First-principles data

Crystal & Space group & Case & Functional & Remark & Result & measured \\
\hline
NaZnSb & P4/nmm & - & r2SCAN & - & lattice parameter a 4.421 angstrom; cell length c 7.423 angstrom; ρ 4.810 g/cm3; avg. NN distance rNN 2.916 angstrom; shortest Sb–neighbor distance in the first coordination shell 2.762 angstrom; longest center-to-vertex distance in the Sb coordination polyhedron 2.762 angstrom & a = 4.44, c = 7.49 Å (diffraction) \\
TaPt3 & Pm-3m & -1% biaxial strain in the (110) plane & SevenNet-0 (machine-learned potential) & - & volume 16 A^3/atom & unstrained TaPt3 (Pmmn): volume 15.39 Å³/atom (diffraction) \\
BaMoBiO6 & P312 & - & WC & - & average DOS within approximately ±0.2 eV of the Fermi level 0.310 states/eV per atom & - \\
In2Ga2GeO8 & C2/m & -3% biaxial strain in the (001) plane & r2SCAN & doubtful & harmonic mean of the directional hole effective masses 4.638 m₀ & - \\